Calculated properties

rhombohedral BeAu4S6 (No. 166) by PBE+rVV10L → calculated band-gap energy 0.00 eV
In4P3As (Cm) by HSE06@PBE → calculated band-gap energy 1.05 eV
PbO (P4/nmm) by HSE06 → calculated band-gap energy 1.98 eV [observed: band gap 1.94 eV (an indirect gap, at 300 K, by optical absorption, on a single crystal)]
trigonal ordered Cd0.375Zn0.625S (No. 156) by PBEsol → calculated band-gap energy 1.23 eV
trigonal ordered Si0.5Ge0.5 (No. 156) by HSE06 → calculated band-gap energy 0.94 eV [observed: Si0.5Ge0.5 (alloy, amorphous): optical gap 1.45 eV (film, hydrogenated a-Si,Ge:H, about 50 at.% Ge, glow discharge, Tauc plot)]
monoclinic SnSi2O6 (No. 5), 3 GPa by PBE0 → calculated band-gap energy 5.88 eV
trigonal Hg2ZnS2Se (No. 156), in the Cd2ZnS2Se lattice by HSE06 → calculated band-gap energy 0.49 eV
tetragonal barium indium niobate (Ba2InNbO6) (No. 123), (001) plane strained biaxially by +1% by PBE+rVV10L → calculated band-gap energy 0.18 eV
Si2AlMo2N5 (R3m) by r2SCAN → calculated band-gap energy 0.00 eV
gamma′-Fe4C (No. 221), under uniaxial strain of +2.4% in the [110] direction by PBE → calculated band-gap energy 0.00 eV
TiSnO4 (Pnc2) by GLLB-SC → calculated band-gap energy 5.14 eV
monoclinic TiSi2O6 (No. 5), under uniaxial strain of +2% in the [010] direction by B3LYP → calculated band-gap energy 6.39 eV
tetragonal SrSnHf2O6 (No. 123) by HSE06@PBE → calculated band-gap energy 4.24 eV
W2Mo2S3Te5 (Pm) by GLLB-SC → calculated band-gap energy 0.30 eV
monoclinic AlTaN2O (No. 12) by HSE06@PBE → calculated band-gap energy 2.65 eV
orthorhombic ordered InCl0.5I0.5 (No. 38) by GW (G0W0 from PBE) → calculated band-gap energy 1.74 eV
trigonal ZrTiSSe3 (No. 156), 3 GPa by rev-vdW-DF2 → calculated band-gap energy 0.00 eV
Cu2ZnSnS4 (I-4) by PBE (remark: doubtful: the gap is so narrow that the bands may be crossed or inverted) → calculated band-gap energy 0.05 eV
trigonal Ga2Al2N3As (No. 156), in the Ga2Al2N3P lattice by PBEsol → calculated band-gap energy 0.00 eV
gold (Au), 2.5 GPa by PBEsol → calculated band-gap energy 0.00 eV [observed: Au (Fm-3m) at ambient pressure: band gap 0 eV (a metal, no gap)]
HfTiSi2O8 (Pmmm) by PBE → calculated band-gap energy 1.58 eV
Pt (Fm-3m), -1.5% biaxial strain in the (001) plane by PBEsol → calculated band-gap energy 0.00 eV [observed: unstrained Pt (Fm-3m): band gap 0 eV (a metal, no gap)]
trigonal CdHgSeTe (No. 156), under uniaxial strain of -0.5% in the [0001] direction by HSE06 → calculated band-gap energy 0.26 eV
orthorhombic MgCd2SnO4 (No. 38), under uniaxial strain of +1% in the [010] direction by r2SCAN+D3(BJ) → calculated band-gap energy 0.89 eV
Ga2TeSe, sheet by HSE06@PBE → calculated band-gap energy 1.94 eV
GeSiAs2Cl2 (Pmm2) by PBE+D3(BJ) → calculated band-gap energy 0.00 eV
B-tantalum pentoxide (No. 15), under +4.5% shear between [001] and [010] by r2SCAN → calculated band-gap energy 3.59 eV [observed: unstrained Ta2O5 (phase not stated): band gap 4.2 eV (300 K)]
orthorhombic Ga2AlB2N5 (No. 44), (001) plane strained biaxially by -1.2% by r2SCAN → calculated band-gap energy 3.37 eV
BiSbSe2Te, 2D sheet by HSE06@PBE → calculated band-gap energy 1.36 eV
YGa2AlP4 (Pm) by AM05 → calculated band-gap energy 0.91 eV
tetragonal Bi2RuGaO6 (No. 123), 8 GPa by vdW-DF-C09 → calculated band-gap energy 0.00 eV
BaPbSn2O6 (P4/mmm), -2% uniaxial strain along [110] by HSE06@PBE → calculated band-gap energy 2.45 eV